Calculated properties

| formula | space group | case | lab value | theory | remark | result |
|---|---|---|---|---|---|---|
| AgTaW2Mo4 | P4/mmm | - | - | PBEsol | - | ΔHf 0.2 eV per atom |
| GaAl4Sb5 | I-4 | - | Al0.8Ga0.2Sb (alloy, F-43m): band gap = 1.49 eV (300 K, cast ingot, p-type 8.6e17 to 2.8e18 cm-3, optical) | DD-PBE0 | - | calculated smallest valence-to-conduction band gap at the same k-point 1.606 eV |
| LuCoC | P42/mmc | - | - | HSE06 | - | net spin moment 0.6 Bohr magnetons per atom |
| CsRbLa2O4 | P-6m2, hexagonal | - | - | r²SCAN+D3(BJ) | - | εs 18 |
| Cd3ZnS3Te | P3m1, trigonal | +1.5% (0001) biaxial strain | - | r²SCAN+D4 | - | cell volume per atom 26 Å3/atom |
| Rb3TlCl4 | I4/mmm, tetragonal | -3% (100) biaxial strain | - | DD-RSH-CAM | - | calculated smallest valence-to-conduction band gap at the same k-point 6.267 eV |
| Ca4AsP11 | P1, triclinic | - | - | r2SCAN | - | cell volume per atom 22 Å3/atom |
| Si4GeSn3 | Cmm2, orthorhombic | +3% (001) biaxial strain | - | GFN1-xTB (tight binding) | without LO-TO splitting | highest-frequency Γ mode without LO–TO splitting 437 cm^-1 |
| Li4CuSi | P4/mmm, tetragonal | in the unit cell of Au4CuSi | - | HSE06 | - | calculated electronic band gap 0.0 eV |
| cubic antiperovskite Ni3MgC | - | - | - | HSE06 | doubtful: the cells may be in different spin or electronic states, so their differences needn't come from the stated change | cell volume per atom 11 Å3/atom |
| ScC3O6H3 | R3m, rhombohedral | - | - | r2SCAN | - | wavenumber of the lowest-lying optical phonon at the Brillouin zone centre (negative if imaginary) 135.8 cm^-1; orientationally averaged electronic relative permittivity εr,∞ 3.385; n_avg (long-wavelength limit, mean over directions) 1.840; refractive index difference ne − no -0.044 |
| CsGaH4 | F-43m, cubic | - | - | HSE06 | - | calculated electronic band gap 5.8 eV |
| Pb3ZnSn2S6 | C2/m, monoclinic | - | - | HISS+SOC | - | calculated smallest valence-to-conduction band gap at the same k-point 0.760 eV |
| CaReBr5Cl | P1 | - | - | r²SCANh | not the ground state | max. atomic spin moment ms 2.129 μB |
| TiPt2S2Se4 | P3m1, trigonal | - | - | vdW-DF2 | doubtful: it includes the strain energy of another functional's geometry | ΔHf -0.5 eV per atom |
| InAlGa2S6 | Cm, monoclinic | - | - | PBEsol | without LO-TO splitting | highest-frequency Γ mode without LO–TO splitting 387 cm^-1 |
| cubic TaC | - | +1.5% [110] uniaxial strain | unstrained TaC (Fm-3m): plasma energy = 7.9 eV (fit to optical phase data) | r2SCAN | - | density of electronic states g(E) within roughly 0.2 eV on either side of the Fermi level 0.303 states/eV per atom; mean Fermi velocity ⟨vF⟩ 9.853 10⁵ m/s; orientationally averaged unscreened plasma frequency 8.386 eV; product of resistivity and electron mean free path, averaged over directions 7.055 10⁻¹⁶ Ω m²; ΔE vs. the undeformed cell 3.465 meV per atom; uniaxial tensile stress (negative in compression) 6.936 GPa |
| HgAl4Sb4S | R3m, rhombohedral | - | - | PET-OMat-S (machine-learned potential) | - | cell volume per atom 30 Å3/atom |
| NaCoF6 | R-3, rhombohedral | - | - | LDA+U | - | net spin moment 0.2 Bohr magnetons per atom |
| K2NaIrH6 | Fm-3m, cubic | +1.6% biaxial strain parallel to (110), zero out-of-plane strain | - | PBEsol | - | ΔE vs. the undeformed cell 1.533 meV per atom; average in-plane stress (tensile positive) 1.156 GPa |
| TaGa | Cmcm | - | - | LDA | doubtful: it includes the strain energy of another functional's geometry | ΔHf -0.2 eV per atom |
| GaAlAsSb | Pmc21, orthorhombic | - | - | PBEsol | - | ΔHf -0.2 eV per atom |
| BaMoSe4 | I41/a | - | - | PBEsol | - | calculated electronic band gap 0.5 eV |
| GdCoSi | P4/nmm, tetragonal | - | - | SevenNet-0 (machine-learned potential) | - | cell volume per atom 18 Å3/atom |